When MgSiO3 post-perovskite [Cmcm] (-1.2% uniaxial strain along [100]) is calculated with r²SCAN+D3(BJ), the conduction-band effective mass is 0.40 m_e.
We ran PBEsol on Cd1 Mg1 Se1 Te1 [R3m] ((10-10)-plane biaxial strain: -1%) (remark: without LO-TO splitting) and found that its ω<sub>max</sub>(Γ) is 250 cm-1.
We ran LDA on Sr2RuAlSe6 [Fm-3m] (remark: doubtful: it includes the strain energy of another functional's geometry) and found that its E<sub>f</sub> is -0.75 eV per atom.
When Pb6CdSTe6 [R3m] is calculated with r2SCAN, the reciprocal of the direction-averaged inverse hole effective mass is 0.225 m_e.
When La1 Nd2 O1 Sn1 [P4/mmm] ((001)-plane biaxial strain: +2%) is calculated with LDA, the total magnetic moment per atom is 1.55 μB per atom.
When Al1 Ga4 In1 P6 [Pmm2] ([001] axis strained uniaxially by +1%) is calculated with PBEsol, the volume per atom is 21.0 Å³ per atom.
When ZrSe2O6 [P-3m1] (+3% biaxial strain in the (0001) plane, other dimensions held) is calculated with rev-vdW-DF2, the reciprocal of the direction-averaged inverse hole effective mass is 1.918 m_e, the strain energy per atom is 15.70 meV per atom and the average in-plane stress (tensile positive) is 5.310 GPa.
When Al3 Fe4 Mn1 [P4/mmm] is calculated with LDA (remark: doubtful), the bulk modulus is 220 GPa.
We ran PET-MAD-S 1.6 (machine-learned potential) on F1 N1 Si1 Sn1 Sr6 [F-43m] (remark: without LO-TO splitting) and found that its ω<sub>max</sub>(Γ) is 381 cm-1.
We ran r²SCAN+D3(BJ) on S4 Se4 Sn3 Zr1 [P2/m] and found that its volume per atom is 24.6 Å³ per atom.
We ran HSE06 on F4 Ge1 In2 [I4/mmm] and found that its calculated VBM–CBM gap is 1.45 eV.
When scheelite-type YVO<sub>4</sub> ([001] axis strained uniaxially by -4.5%) is calculated with r2SCAN (remark: doubtful), the reciprocal of the direction-averaged inverse hole effective mass is 2.152 m_e.
When CsCl-type RhAl (under biaxial strain of +1.5% in the (001) plane, other dimensions fixed) is calculated with r2SCAN, the electronic DOS in a window of about ±0.2 eV centered on the Fermi energy is 0.304 states/eV per atom, the mean Fermi velocity ⟨v<sub>F</sub>⟩ is 5.325 10⁵ m/s, the strain energy per atom is 8.608 meV per atom and the average in-plane stress (tensile positive) is 6.952 GPa.
We ran HSE06 on Hg1 Li2 S3 Se1 Si1 [Cm] (Cm-type order, 50% pairs of dissimilar atoms) and found that its calculated VBM–CBM gap is 3.09 eV.
We ran r2SCAN on In1 N2 Pb1 Ti4 [P-6m2] ((0001)-plane biaxial strain: -1.2%) and found that its electronic DOS in a window of about ±0.2 eV centered on the Fermi energy is 0.695 states/eV per atom, its strain energy per atom is 4.198 meV per atom and its average in-plane stress (tensile positive) is -2.961 GPa.
When Ca1 Fe1 O6 Sb2 [R3] is calculated with HSE06 (remark: doubtful: the cell isn't fully relaxed), the E<sub>f</sub> is -1.75 eV per atom.
When P1 V2 [Pnma] is calculated with rev-vdW-DF2, the electronic DOS in a window of about ±0.4 eV centered on the Fermi energy is 0.824 states/eV per atom.
When Fe3 In1 Sn2 [P6/mmm] (P = 12 GPa) is calculated with PBEsol, the total magnetic moment per atom is 0.00 μB per atom.
We ran HSE06 on Cd3 Pb1 S4 [Pm] ((001)-plane biaxial strain: +2.25%) and found that its calculated E<sub>g</sub> (direct) is 2.540 eV, its reciprocal of the direction-averaged inverse hole effective mass is 0.794 m_e, its strain energy per atom is 4.896 meV per atom and its average in-plane stress (tensile positive) is 1.354 GPa.
Measurements on unstrained BaNiO3 (P63/mmc) find a volume of 13.20 Å³/atom (diffraction). When 2H-BaNiO3 (biaxially strained by +2% in the (0001) plane) is calculated with r2SCAN, the volume per atom is 13.7 Å³ per atom.
We ran r2SCAN on In1 La1 O6 Pt1 [P312] (in the LaPtAlO<sub>6</sub> lattice) and found that its electronic DOS in a window of about ±0.2 eV centered on the Fermi energy is 0.830 states/eV per atom.
Experimentally, unstrained C6H5I2N (P212121) has a volume of 14.58 Å³/atom (200 K, diffraction). We ran r²SCAN+D3(BJ) on C6H5I2N [P212121] (-1% biaxial strain in the (010) plane) and found that its volume per atom is 14.3 Å³ per atom.
When Al2 As3 Ga2 P1 [P3m1] ([0001] axis strained uniaxially by -1%) is calculated with HSE06, the conduction-band effective mass is 0.16 m_e.
When Cd1 Cl6 Cs1 Ga1 [P312] is calculated with AM05, the calculated VBM–CBM gap is 3.69 eV.